DFT results

| formula | symmetry | theory | remark | calculated band gap [eV] | experiment |
|---|---|---|---|---|---|
| palladium germanide (PdGe2) | Cmce, #64 | DFT-r2SCAN | - | 0.00 | - |
| MnAs2O7 | P2_1, #4 | DFT-HSE06 | - | 3.23 | - |
| AlCl2F | Immm, #71 | DFT-HSE06 | - | 6.90 | - |
| KUO2(NO3)3 | C2/c, #15 | DFT-HSE06 | - | 4.79 | - |
| Bi2O2(TeO3) | Aem2 | GW (G0W0@r2SCAN) | - | 3.60 | band gap = 3.21 eV |
| Na2Cu(CO3)2·3H2O | P2_1/c, #14 | DFT-HSE06 | - | 3.95 | - |
| Ba6Bi2PS | P2_1/c, #14 | DFT-HSE06 | - | 0.00 | - |
| C8H8CdN4S2 | C2/c, #15 | DFT-HSE06 | - | 4.37 | - |
| silver bismuth molybdenum oxide (AgBiMoO5) | C2/c, #15 | DFT-HSE06 | - | 1.53 | - |
| BiSiF7 | P2_1, #4 | DFT-HSE06 | - | 7.10 | - |
| Sr4Nb3O10(PO4) | P1 | DFT-HSE06 | - | 3.56 | - |
| magnesium aluminum antimonide (Mg14AlSb) | P-6m2, #187 | DFT-r2SCAN | - | 0.00 | - |
| Se | P212121 | DFT-HSE06 | - | 2.26 | Se (hexagonal, P3121): band gap = 1.75 eV (approximate value, optical) |
| Ce4CBr4Cl | C2/m | DFT-HSE06 | - | 0.00 | - |
| TmNi2Al3 | P6/mmm | DFT-r2SCAN | 4f levels left out | 0.00 | - |
| Li3CeAs2 | P-3m1 | DFT-HSE06 | - | 0.93 | - |
| potassium lithium neptunium telluride (K2Li2NpTe4) | C2/m, #12 | DFT-HSE06 | - | 1.44 | - |
| C11H9NO2 | P-1, #2 | DFT-HSE06 | - | 2.46 | - |
| Pd4AgZn15 intermetallic | P4/mmm, #123 | DFT-r2SCAN | - | 0.00 | - |
| Al2Ge2O7 | P2_1/c, #14 | DFT-HSE06 | - | 5.46 | - |
| La2NHTe | I-4m2, #119 | DFT-HSE06 | - | 1.47 | - |
| FrHgF5 | Imma | DFT-HSE06 | - | 0.84 | - |
| Y3SBr7 | P3m1, #156 | r2SCAN+rVV10 | - | 3.60 | - |
| thallium barium oxide (Tl4Ba3O9) | R3, #146 | DFT-HSE06 | - | 0.95 | - |